Computed values

- D019 WCo3, biaxially strained by -3% in the (0001) plane: HSE06 (remark: doubtful) wavenumber of the lowest-lying optical phonon at the Brillouin zone centre (negative if imaginary) 115.8 cm⁻¹
- ZrTa2C (P63/mmc): optB88-vdW (remark: doubtful: it includes the strain energy of another functional's geometry) formation energy per atom -0.40 eV per atom
- Ba3Be3AsP2H3 (R3): r2SCAN wavenumber of the lowest-lying optical phonon at the Brillouin zone centre (negative if imaginary) 79.64 cm⁻¹, ⟨ε∞⟩ 8.087, directionally averaged long-wavelength refractive index 2.844, double refraction (ne − no) -0.150
- magnesium nickel phosphide (MgNiP) (P-6m2): SevenNet-l3i5 (machine-learned potential) atomic volume 14.8 A^3/atom
- Sc4GeO8 (C2/m): MACE-MPA-0+D3(BJ) (machine-learned potential) atomic volume 12.0 A^3/atom
- Ge6SiC (R3m), ε_[0001] = -0.5%, uniaxial: PBEsol wavenumber of the lowest-lying optical phonon at the Brillouin zone centre (negative if imaginary) 52.74 cm⁻¹
- B1 RaSe: LAK calculated energy band gap 2.77 eV
- yttrium selenide (Y2Se3) (C2/m), biaxially strained by +3% in the (001) plane: PBEsol (remark: without LO-TO splitting) highest phonon wavenumber at q = 0 (without LO–TO splitting) 212 cm⁻¹
- zirconium tungsten indium carbide (Zr3WIn2C2) (P3m1): r2SCAN formation energy per atom -0.61 eV per atom
- ordered MgS0.8Te0.2 (I-4): SevenNet-l3i5 (machine-learned potential) atomic volume 24.9 A^3/atom
- IrAlS (Pmn21): PBEsol (remark: doubtful) static εr 25.8
- wurtzite GaN (P63mc): PBEsol atomic volume 11.4 A^3/atom; vs measured: volume 11.52 Å³/atom (diffraction)
- IrB (P-6m2): r2SCAN wavenumber of the lowest-lying optical phonon at the Brillouin zone centre (negative if imaginary) 391.6 cm⁻¹
- tin magnesium oxide (Sn3MgO4) (Amm2): LDA calculated lowest direct bandgap 1.919 eV
- V-Pd compound V8Pd (I4/mmm): PBEsol atomic volume 13.1 A^3/atom
- ordered AgSn0.5Ge0.5Br3 (R3): LDA conduction-band effective mass 1.16 m₀
- GaBrI2 (P-1), at 4 gigapascals: HSE06+D3 calculated energy band gap 2.44 eV
- ordered ScAl0.5Ga0.5 (P4/mmm): PBEsol wavenumber of the lowest-lying optical phonon at the Brillouin zone centre (negative if imaginary) 33.96 cm⁻¹
- AgSbSe2S (Cmc21): MACE-MPA-0 (machine-learned potential) formation energy per atom -0.04 eV per atom
- zirconium zinc silicide (Zr2Zn3Si) (Pmm2), cell parameters taken from Zr2Zn3Ga: r2SCAN wavenumber of the lowest-lying optical phonon at the Brillouin zone centre (negative if imaginary) 94.36 cm⁻¹
- yttrium nickel germanide (YNiGe) (P4/nmm): LDA near-Fermi-level density of states (DOS, window half-width ≈ 0.2 eV) 0.912 states/eV per atom
- KTlCu4Nb2S8 (Pm): SevenNet-0 (machine-learned potential) formation energy per atom -0.74 eV per atom
- titanium magnesium nitride (Ti3MgN2) (P6_3/mmc): SG4 formation energy per atom -1.29 eV per atom
- BaMgS2 (Cmcm): PET-OMat-S (machine-learned potential) atomic volume 26.8 A^3/atom
- CuAuIn4 (P4/mmm): OFR2 (remark: doubtful: it includes the strain energy of another functional's geometry) formation energy per atom -0.18 eV per atom
- Na2Al2Po3Te (Fmm2): vdW-DF-C09 conduction-band effective mass 0.24 m₀
- Be4Si3CN8 (C2), ε_[001] = -1.2%, uniaxial: r2SCAN atomic volume 8.0 A^3/atom
- Mn3HgS2Se2 (R3m): r2SCAN (remark: not the ground state) wavenumber of the lowest-lying optical phonon at the Brillouin zone centre (negative if imaginary) 24.21 cm⁻¹
- Ta-Nb-Mo compound TaNb2Mo (Immm): r2SCAN+SOC atomic volume 17.3 A^3/atom
- NaLiCoSnO4 (P2/m): MACE-MPA-0 (machine-learned potential) atomic volume 11.3 A^3/atom
- BaCdO2 (P3121): LDA calculated lowest direct bandgap 1.727 eV
- SrGaB2O6 (R-3), biaxially strained by -0.5% in the (0001) plane: r2SCAN+D4 near-Fermi-level density of states (DOS, window half-width ≈ 0.2 eV) 0.699 states/eV per atom, E(ε) − E(0) 0.335 meV per atom, average in-plane stress (tensile positive) -1.010 GPa